compound	space group	case	functional	remark	result	experiment
monoclinic Pb3S2Te	No. 12	ordered variant in Immm	DFT (r2SCAN)	-	computed band gap 0.55 eV	-
tetragonal Ti4Ru2NiAl9	No. 99	-	HSE12s	-	computed band gap 0.00 eV	-
rock-salt nickel oxide	-	antiferromagnetic order between adjacent (111) planes	DFT (LDA)	-	total magnetic moment per atom 0.00 μB/atom	-
tetragonal NbCo4Ga3	No. 139	-	rSCAN	doubtful: it includes the strain energy of another functional's geometry	E_f -0.28 eV atom⁻¹	-
orthorhombic Pt10PbSi	No. 47	-	PET-MAD-S 1.6 (machine-learned potential)	-	E_f -0.14 eV atom⁻¹	-
CS2	P42/mnm	at 2 GPa	HSE06+D3	-	unit cell dimension a 4.950 Å; c 5.734 Å; ρ_calc 1.799 g/cm3; mean nearest-neighbour distance 1.538 Å; shortest C–X distance (X any atom) 1.538 Å	CS2 (Cmce) at ambient pressure: density = 1.554 g/cm³
monoclinic Mg3Bi2S2Cl8	No. 12	-	r2SCAN+D4	-	cell volume per atom 24.4 Å³ per atom	-
tetragonal Na2ZnSiSe4	No. 82	pressure: 2 GPa	DFT (r2SCAN)	-	computed min. direct gap 2.916 eV	-
hexagonal Nb4Cu3	No. 191	-	DFT (PBEsol)	-	bulk modulus K 188 GPa	-
Sr2Cu2CdGe3	Amm2	-	DFT (PBEsol)	-	bulk modulus K 62 GPa	-
tetragonal Ca2MgPd4Al3	No. 115	-	DFT (LDA)	doubtful: it includes the strain energy of another functional's geometry	E_f -0.74 eV atom⁻¹	-
IrRh7	Fm-3m	-	PET-MAD-S 1.6 (machine-learned potential)	-	E_f 0.00 eV atom⁻¹	-
cubic Au3Cu	No. 221	biaxially strained by -1% in the (111) plane	DFT (PBEsol)	-	cell volume per atom 15.8 Å³ per atom	unstrained Au3Cu (Pm-3m): volume = 17.07 Å³/atom (diffraction)
orthorhombic SnPtO4	No. 65	-	SevenNet-l3i5 (machine-learned potential)	-	lowest zone-center optical phonon frequency (negative if imaginary) 76.21 cm-1	-
Ga3BN3P	Cm	-	DFT (r2SCAN)	-	unit cell dimension a 11.88 Å; b-axis length 3.205 Å; c 5.607 Å; ρ_calc 5.128 g/cm3; mean nearest-neighbour distance 1.829 Å; β (conventional cell) 117.3 degrees	-
W2Ru7Co	P3m1	+6.75% shear strain between [1-100] and [0001]	DFT (PBEsol)	-	mean nearest-neighbour distance 2.556 Å; shortest Ru–neighbor distance in the first coordination shell 2.488 Å; maximum first-shell bond length around ruthenium 2.865 Å	-